First-principles data

MnPdPtZn in I-4m2 / r²SCAN / V_zz at the Pt nucleus: 12.4 ×10²¹ V/m² / Pt-site field-gradient asymmetry parameter: 0.00
La3ZnAlS7 in P63 / r²SCAN (remark: signs depend on the cell's orientation) / second-harmonic generation coefficient d33: 1.35 pm/V
amorphous NbSmO4 in contact with Ge / r²SCAN with hybrid band edges (remark: a learned potential made the glass; this method failed its lab check; 4f levels left out) / CBO (NbSmO4 relative to Ge): 1.748 eV
HoPt in Pnma / r²SCAN / V_zz at the Pt nucleus: -17.6 ×10²¹ V/m² / Pt-site field-gradient asymmetry parameter: 0.82
N2SeZr2 in P63/mmc / r²SCAN + SOC (remark: The undoped crystal's own electrons and holes change the coefficient by 10 μV/K or more up to 10¹⁸ per cm³ at 600 K and up to 10¹⁹ at 900 K, and the second set's often at heavier doping and lower temperature too. Those values hang on the gap, and on giving electrons and holes the same relaxation time. r2SCAN usually makes a gap too narrow. HSE06 gives these bands a gap of 1.13 eV) / thermopower S (undoped, c direction, 600 K): 148 uV/K / thermopower S (undoped, c direction, 900 K): 35 uV/K
AuCl6Cs2I in I4/mmm / r²SCAN+rVV10 / V_zz at the Au nucleus: -29.3 ×10²¹ V/m² / Au-site field-gradient asymmetry parameter: 0.00
Al4AuBa3 in Pmmn / r²SCAN / V_zz at the Au nucleus: -38.5 ×10²¹ V/m² / Au-site field-gradient asymmetry parameter: 0.57 / magnitude of C_Q(Au): 509 MHz / max. NQR freq. (Au): 268 MHz
Ga3Sm5 in P4/ncc / r²SCAN / energy above the ground-state hull: 2 meV atom⁻¹
B15Gd2K7O30Sr in R32 / r²SCAN + SOC / anisotropy constant K: -0.020 MJ/m³ / MAE: -0.048 meV per magnetic atom
Ruddlesden-Popper Ca3O7Ti2, Ni on the Ti site (NiTi) / r²SCAN with HSE06 band edges / configuration-coordinate crossing-point barrier for electron capture by the 0 charge state: 0.27 eV
Pd3TaTi4 in Pmmm / r²SCAN + SOC / anisotropy constant K: 0.018 MJ/m³ / MAE: 0.0072 meV per magnetic atom
AsMg2N3 in Cmc21, vanadium on the Mg site, in equilibrium with the phases into which the crystal would decompose / r²SCAN with HSE06 band edges / formation energy in the +3 charge state with the Fermi level at the valence band maximum: -1.34 eV / formation energy in the +2 charge state with the Fermi level at the valence band maximum: -0.96 eV / formation energy in the +1 charge state with the Fermi level at the valence band maximum: 0.42 eV
IrLa3Pd in C2/m, 193Ir Mössbauer spectrum / r²SCAN / nuclear quadrupole splitting of Ir: -1.89 mm/s / V_zz at the Ir nucleus: -11.3 ×10²¹ V/m² / Ir-site field-gradient asymmetry parameter: 0.74
La6N4Te in Cmcm / r²SCAN / closest La–N contact distance: 2.46 Å / closest La–Te contact distance: 3.21 Å
Ca3Co(CN)3 in P63/m, at 300 K / r²SCAN / cutoff frequency for 50% of the phonon heat transport: 64 cm-1
MnMoO6Sr2 in I4/m / r²SCAN+U / 298 K rms displacement ⟨u_c²⟩^(1/2) of strontium atoms: 0.091 Å / u_rms of Sr perpendicular to c at 298 K: 0.083 Å / 298 K rms displacement ⟨u_c²⟩^(1/2) of manganese atoms: 0.070 Å / u_rms of Mn perpendicular to c at 298 K: 0.056 Å / 298 K rms displacement ⟨u_c²⟩^(1/2) of molybdenum atoms: 0.057 Å / u_rms of Mo perpendicular to c at 298 K: 0.058 Å
pseudowollastonite-type barium germanate, holes / HSE06 + SOC (remark: The holes are so heavy that they may hop rather than move in bands, which the calculation assumes) / maximum PF/τ at room temperature: 4.7 ×10¹⁰ W/(m K² s)
IrS4 in P21/c, 193Ir Mössbauer spectrum / r²SCAN+rVV10 / nuclear quadrupole splitting of Ir: -1.92 mm/s / V_zz at the Ir nucleus: -11.5 ×10²¹ V/m² / Ir-site field-gradient asymmetry parameter: 0.70
Ti3Mn2Au in P4/mmm / r²SCAN / magnitude of C_Q(Au): 214 MHz / max. NQR freq. (Au): 107 MHz
Au4TiY in P4/mmm / r²SCAN + SOC / Ti orbital moment for magnetization along the c axis: 0.092 μ_B
diamond (carbon), As-As pair (AsC–AsC) / HSE (remark: As_C–As_C(0) is lower with its parts further apart) / charge-state transition level (+/0) referenced to the VBM: 3.86 eV / charge-state transition level (+/0) under the CBM: 1.45 eV
Au4HfMn in C2/m / r²SCAN + SOC / orbital magnetic moment of manganese with spins along the b axis: 0.004 μ_B / m_orb(Mn) for M ∥ [3 0 −2]: 0.006 μ_B
Li2IrO3 in P-1 / HSE / theoretical E_g^dir: 1.62 eV / theoretical band gap including spin-orbit coupling: 1.51 eV / theoretical spin-orbit-corrected direct band-gap energy: 1.54 eV; vs expt.: Li2IrO3 (C2/m): band gap 0.34 eV (optical conductivity onset)
orthorhombic dicalcium silicide, B on the Si site (BSi) / HSE / charge-state transition level (0/-) referenced to the VBM: 0.37 eV / charge-state transition level (0/-) under the CBM: 0.34 eV